Calculated properties

r2SCAN meta-GGA gives L12 LuAl3 a volume of 18.0 Å³ per atom.
PBE+U predicts that VI3O9 in P6_3 has a volume of 15.9 Å³ per atom.
DFT (PBE) gives zinc-blende HgSe in F-43m a volume of 30.8 Å³ per atom. As measured, it has a volume of 28.15 Å³/atom (diffraction).
DFT (PBE) gives ordered Ge0.375Si0.625 in Cmm2 (at a pressure of 6 GPa) a volume of 20.3 Å³ per atom.
PET-OMat-S (machine-learned potential) gives Ta5CrC6 in C2/m a volume of 10.9 Å³ per atom.
DFT (PBEsol) predicts that Zn3Sb2 in Pn-3m has a volume of 24.3 Å³ per atom.
r2SCAN meta-GGA predicts that wurtzite ZnTe has a volume of 28.3 Å³ per atom. Measurements on it find a volume of 27.59 Å³/atom (diffraction).
DFT (PBEsol) predicts that CrP in F-43m has a volume of 17.8 Å³ per atom. Experimentally, CrP (Pnma) has a volume of 12.47 Å³/atom (diffraction).